crystal & symmetry & system & theory & result & experiment \\
\hline
CuCrO2 & C2/m & - & r²SCAN & largest local spin magnetic moment μ$_{spin}$ 2.840 μB & CuCrO2 (R-3m): ordered moment = 2.8 μB (for Cr, give or take 0.2, the largest moment of an elliptical helix, at 5 K, by neutron diffraction, on a single crystal) \\
lithium & - & slab model of the (0001) surface, about 10 Å thick & GGA-PBEsol & density of states within about 0.2 eV of the Fermi energy 0.520 states/eV per atom & - \\